We ran GGA-PBEsol on the neutral Cd vacancy (VCd) (site 1 of 2) in ordered Mg0.4Cd0.4Zn0.2Te in Cm (30-atom supercell) (remark: doubtful: the moment doesn't fit the electron count, so bands are partly filled on this k-mesh) and found that its theoretical largest spacing between adjacent energy levels near the Fermi level is 1.311 eV and its theoretical energy separation between the highest filled and lowest empty states is 0.000 eV.

When the (11-20) surface of CuPt-ordered GaAlAs2 in R3m (8.1 Å film) is calculated with GGA-PBE, the electron affinity is 4.05 eV.

We ran MACE-MPA-0 (machine-learned potential) on ordered Mg0.875Zn0.125S in P3m1 and found that its atomic volume is 22.8 A^3/atom.

When a Sn-for-Al substitution (SnAl) in ordered In0.5Al0.25Ga0.25P0.5As0.5 in Fmm2 (on 1 of 4 sublattice sites) is calculated with r²SCAN, the unit-cell parameter a is 8.209 Å, the unit-cell parameter b is 8.272 Å, the cell parameter along the c axis is 11.66 Å, the average of the 4 shortest interatomic distances from the doping site is 2.632 Å and the ΔV_atom/V_atom is 2.380 %.

We ran SevenNet-l3i5 (machine-learned potential) on a neutral O interstitial defect (O_i) in Al2NP in P3m1 (biaxial ε_∥ = -2%, (0001) plane in the ordered lattice's basis, cell size 36 atoms, μ_i at pure-element values) and found that its E_f is -2.19 eV.

We ran PBE+D3(BJ) on an ultrathin sheet of matlockite-type calcium hydride bromide (thickness of 2 layers) and found that its electron affinity is 2.70 eV.

When PbSbAsO6 in P312 is calculated with r²SCAN, the effective mass of electrons is 0.38 m_0.

When neutral W on the Se site (WSe) (site 2 of 3) in WNbSSe3 in P3m1 (24-atom supercell) is calculated with optB88-vdW, the density of states within about 0.4 eV of the Fermi energy is 0.556 states/eV per atom.

We ran r²SCAN+D4 on an ultrathin sheet of ordered In0.75Ga0.25Se0.75S0.25 in Cm (1-layer) (remark: doubtful) and found that its hole eff. mass (directional harmonic avg.) is 6.261 m_0.

We ran PBE+D3(BJ) on Ge2P2Te in P-3m1 (remark: without LO-TO splitting) and found that its top zone-centre optical mode is 355 cm-1.

We ran GGA-PBEsol on a neutral Zn vacancy (site 3 of 4) in CdZn2O3 in P3m1 (36-atom cell) and found that its mean radial displacement of the defect's first coordination shell (positive outward) is 0.269 Å and its greatest distance moved by any host atom is 0.302 Å.

When the neutral Ti self-interstitial (Ti_i) in Ti4CaP6O24 in R-3 (35-atom supercell, elemental reference states) is calculated with GGA-PBE (remark: doubtful: it includes the strain energy of another functional's geometry), the E_f is -0.21 eV.

When an ultrathin sheet of AgP2VSe6 in C2 (thickness of 2 layers) is calculated with rev-vdW-DF2 (remark: doubtful: the cells may differ in a second way, such as a distortion that only some of them made, so their differences needn't come from the stated change), the cleavage energy E_cl is 0.26 J/m^2.

When a Ta-for-Hf substitution (TaHf) (site 2 of 4) in TiHf4C2N3 in Cm (on 1 of 12 sublattice sites) is calculated with r²SCAN, the ΔE_sub is 0.64 eV.

We ran HSE06@PBE on zinc-blende gallium(III) nitride(1 1 0) in F-43m (film thickness 6.4 Å) and found that its theoretical minimum vertical band gap is 2.901 eV. Experiment gives bulk GaN (zincblende, F-43m) a band gap of 3.28 eV (0 K).

When the (001) surface of NiIrGe in P4/nmm (12.2 Å film) is calculated with GGA-PBE, the density of states within about 0.2 eV of the Fermi energy is 0.872 states/eV per atom.

When ordered Zr0.5Ti0.5Si(1 0 0) in Pmn21 (film thickness 5.6 Å) is calculated with AM05, the density of states within about 0.2 eV of the Fermi energy is 0.535 states/eV per atom.

We ran GGA-PBE on neutral Ti on the Zr site (TiZr) in ordered Zr0.5Ti0.5C in R-3m (28-atom supercell, elemental reference states) and found that its E_f is 0.19 eV.

When an ultrathin sheet of 3R-zirconium(II) chloride in R3m (1-layer) is calculated with PET-OMat-S+D3(BJ) (machine-learned potential), the cleavage energy E_cl is 0.31 J/m^2.

When the neutral O vacancy (VO) (site 3 of 3) in θ-aluminium oxide in C2/m (30-atom supercell) is calculated with PBE0@PBE, the theoretical largest spacing between adjacent energy levels near the Fermi level is 5.137 eV and the theoretical energy separation between the highest filled and lowest empty states is 5.137 eV. When undoped Al2O3 (θ, C2/m) is measured, the band gap is 7.4 eV.

We ran PET-OMAD-S (machine-learned potential) on AuMg3(0001) in P63/mmc (film thickness 17.2 Å) and found that its surface energy γ is 0.88 J/m^2.

When TiMoCo in Ima2 is calculated with r²SCAN, the atomic volume is 14.0 A^3/atom.

When an ultrathin sheet of Ga3TeSe2 is calculated with LDA, the electron affinity is 4.16 eV.

When an ultrathin sheet of ZnPbO2 in P4mm (thickness of 4 layers) is calculated with r²SCAN+rVV10 (remark: doubtful), the ionization potential is 4.31 eV.

When zinc-blende mercuric selenide(1 1 0) in F-43m (film thickness 6.6 Å) is calculated with PBE+D3(BJ) (remark: doubtful: it includes the strain energy of another functional's geometry), the surface energy γ is 0.34 J/m^2.

We ran GGA-PBE on ellisite (Tl3AsS3) and found that its hole eff. mass (directional harmonic avg.) is 0.989 m_0.

When zinc-blende AlP in F-43m is calculated with HSE, the theoretical bandgap energy is 2.32 eV. Measurements on it find a band gap of 2.45 eV (300 K, indirect absorption edge).

We ran GGA-PBEsol on ordered Hf0.5Zr0.5Au2(1 0 0) in C2/m (film thickness 8.7 Å) and found that its average nearest-neighbour interatomic distance is 2.858 Å, its slab thickness between the outermost nuclei is 7.234 Å and its minimum distance between any two atoms is 2.824 Å.

We ran GGA-PBEsol on CdPbSe2(1 0 0) in Pmn21 (film thickness 8.1 Å) and found that its average nearest-neighbour interatomic distance is 2.647 Å, its slab thickness between the outermost nuclei is 7.144 Å and its minimum distance between any two atoms is 2.534 Å.

We ran r²SCAN on Ge substituting for Ga in Ga2Te5 in I4/m (1 in 8) and found that its theoretical largest spacing between adjacent energy levels near the Fermi level is 0.627 eV and its theoretical energy separation between the highest filled and lowest empty states is 0.000 eV. In experiments on Ga2Te5 (I4/m), the smallest direct gap is 1.36 eV (film, optical absorption corrected for scattering).

We ran HSE on the (100) surface of Cd3SeTe2 in I-4m2 (6.7 Å film) and found that its theoretical bandgap energy is 2.19 eV.

We ran GGA-PBE on GaAl5Sb6(0 1 0) in Cm (film thickness 6.6 Å) and found that its average nearest-neighbour interatomic distance is 2.692 Å, its slab thickness between the outermost nuclei is 4.928 Å and its minimum distance between any two atoms is 2.679 Å.